Compound  Space group  Case  Functional  ΔEf [eV atom⁻¹]  experiment
A15 Nb3Al  Pm-3n  on the r2SCAN structure  RPA  -0.2  formation enthalpy -77 kJ/mol (powder, 298 K, Knudsen effusion vapour pressure)
chromium monoboride (CrB)  No. 63  -  revTPSS  -0.6  formation enthalpy -75.3 kJ/mol (298.15 K)
cubic sodium chlorate  -  -  revPBE  -0.5  formation enthalpy -365.8 kJ/mol (298 K)
Ir3Ge7-type molybdenum antimonide  -  -  HSE06, corrected for spin-orbit coupling  0.0  -
Sc5Si3  No. 193  -  HSE06  -0.8  formation enthalpy -719.1 kJ/mol, or -0.9316 eV/atom (solute-solvent drop calorimetry at 1473 K)
geikielite (magnesium metatitanate)  No. 148  -  BEEF-vdW  -3.0  formation enthalpy -1576.2 kJ/mol
Ba6Al4B14O33  No. 2  -  r2SCANh  -3.0  -
B2 AlPd  No. 221  -  LAK  -0.7  AlPd (phase not stated): formation enthalpy -180 kJ/mol
cesium silver antimony chloride double perovskite  No. 225  -  LAK  -1.6  -
Cr5B3  No. 140  -  r2SCAN  -0.3  formation enthalpy -248.9 kJ/mol (tetragonal, 298 K)
Ba2In2Se5  Pbca  -  PBE  -1.3  -
orthorhombic dinickel silicide  -  -  r2SCAN+rVV10  -0.5  formation enthalpy -33.5 kcal/mol (298 K)
K2S  Fm-3m  on the r2SCAN+rVV10 structure  RPA  -1.3  formation enthalpy -376.6 kJ/mol (298 K, review of thermochemical data)
calcium fluoride phosphate (Ca5(PO4)3F)  No. 176  -  B3LYP  -3.2  formation enthalpy -6888 kJ/mol (hexagonal)
NaCl-type lanthanum monosulfide  -  -  optB88-vdW  -2.3  formation enthalpy -464.42 kJ/mol, or -2.4067 eV/atom (298 K)
spinel CdTm2S4  -  -  rev-vdW-DF2  -1.8  -